Compound & Symmetry & System & Functional & Remark & Computed energy gap [eV] & lab value \\
\hline
Cs2AuCl & P4/mmm & - & HSE06 & - & 2.55 & - \\
Sc2ZrN & Immm & - & HSE06 & - & 0.00 & - \\
MoCuAl & I4mm & - & r2SCAN & - & 0.00 & - \\
HfZrTiSeS5 & Cm & - & HSE06+D3(BJ) & - & 0.91 & - \\
La2MgScNi4Ga4 & C2/m & - & HSE12s & - & 0.00 & - \\
ZnCd4S2Se3 & R3m & (0001) in-plane biaxial strain of +2%, no out-of-plane cell relaxation & HSE06 & - & 1.49 & - \\
Sc3SeTe2 & Immm & - & PBEsol & - & 0.00 & - \\
Ca3AuN & Pm-3m & -2.4% uniaxial strain along [001] & HSE06 & - & 0.00 & - \\
Sb2Se2Te & R3m & under uniaxial strain of -3% in the [0001] direction & r²SCANh & - & 0.57 & - \\
sulvanite-type Cu3VTe4 & P-43m & - & PBEsol & - & 0.54 & - \\
Na2ZnSiSe4 & I-4 & - & DSH & - & 4.03 & - \\
beta-cadmium diphosphide & P43212 & - & PBEsol & - & 1.37 & band gap = 2.02 eV (single crystal, 293 K) \\
zinc germanium phosphide (ZnGeP2) & Pna21 & - & PBEsol & - & 0.89 & ZnGeP2 (I-42d): band gap = 2.1 eV (single crystal, 300 K) \\
MgNiO2 & Pmmm & - & HSE06 & - & 4.74 & - \\
Ti3ZrC2As2 & P3m1 & - & HSE06 & - & 0.00 & - \\
wurtzite cadmium sulfide & P63mc & under uniaxial strain of -0.75% in the [1-100] direction & OFR2 & - & 1.24 & unstrained CdS (wurtzite, P63mc): band gap = 2.42 eV (at Γ) \\
HfTiS4 & P-3m1 & - & rev-vdW-DF2 & - & 0.27 & - \\
KInCl2 & R-3m & - & HSE06 & - & 2.08 & - \\
copper thiophosphate (Cu3PS4) & P-43m & cell parameters taken from Cu3PSe4 & HSE06 & doubtful & 1.14 & - \\
Cs2NaInBr2Cl4 & I4/mmm & - & M06-HF & - & 9.66 & - \\
La3Y3Mg2InAl3 & Imm2 & - & PBEsol & - & 0.00 & - \\
Ti3Si4C7 & R3m & (10-10) in-plane biaxial strain of +2%, no out-of-plane cell relaxation & PBEsol & - & 0.67 & - \\
Hf2ZrVN4 & Pmm2 & - & TM & - & 0.00 & - \\
beryllium oxide (BeO) & P42/mnm & - & r2SCAN & - & 8.05 & BeO (P63mc): band gap = 10.5 eV \\
FrRb2TaO4 & I-42m & - & HSE06 & - & 4.73 & - \\
InSbO3 & R3m & pressurized to 3 GPa & AM05 & - & 2.98 & - \\
Sc5SbP4 & Immm & - & HSE12s & - & 0.00 & - \\
alumina (Al2O3) & R3m & under biaxial strain of +2.4% in the (10-10) plane & HSE06 & - & 5.85 & unstrained Al2O3 (sapphire, R-3c): band gap = 9.0 eV (300 K) \\
germanium tetrabromide (GeBr4) & I-42m & - & M06-SX & - & 4.80 & - \\
chalcopyrite copper indium sulfide & I-42d & (001) in-plane biaxial strain of +3%, no out-of-plane cell relaxation & evGW0@r²SCAN & - & 0.32 & unstrained CuInS2 (chalcopyrite, I-42d): band gap = 1.5 eV \\
CdSe & P42/mnm & - & GAM & - & 0.60 & CdSe (phase not stated): band gap = 1.82 eV (77 K) \\
Ge2C & I-4m2 & - & MVS & - & 0.23 & - \\